DFT results

Calculations on orthorhombic Cd5MgS4Se2 (Pmm2) with HSE06 yield a calculated band gap of 2.14 eV.
With HSE12s+SOC, we obtain for bcc V a calculated band gap of 0.00 eV. Experiment gives it a band gap of 0 eV (a metal, no gap).
Calculations on orthorhombic BAlAs2 (Pmm2) (-3% biaxial strain in the (001) plane) with HSE06 yield a calculated band gap of 0.73 eV.
Calculations on hexagonal ordered GaTe0.5Se0.5 (P-6m2) (-1.2% uniaxial strain along [11-20]) with HSE06+D3 yield a calculated band gap of 1.10 eV. As measured, GaTe0.5Se0.5 (alloy, monoclinic, C2/m) has a band gap of 1.8 eV (nanostructure, photoluminescence).
With HSE03, we obtain for rhombohedral In5Ga2AsSb6 (R3m) a calculated band gap of 0.00 eV.
With HSE06, we obtain for CdZn3O4 (R-3m) a calculated band gap of 1.90 eV. Measurements on CdZn3O4 (alloy, P63mc) find a band gap of 2.46 eV (film, near-band-edge luminescence).
Calculations on Fe7Ga (I4/mmm) (+1.5% biaxial strain in the (110) plane) with PBEsol+DMFT yield a calculated band gap of 0.00 eV.
With HISS, we obtain for trigonal CsLiGeF6 (P312) (-3% biaxial strain in the (0001) plane) a calculated band gap of 9.66 eV.